We ran r2SCAN on Ba2B5O9Cl in C2 and found that its atomic volume is 12.9 Å3/atom. Measurements on Ba2B5O9Cl (Pnn2) find a volume of 13.24 Å³/atom (293 K, diffraction).
When hexagonal KZnAs in No. 187 is calculated with r2SCAN, the calculated density is 3.76 g/cc, the signed distance to the hull of all other phases (positive above) is 9 meV per atom and the atomisation energy per atom is 2.33 eV atom⁻¹.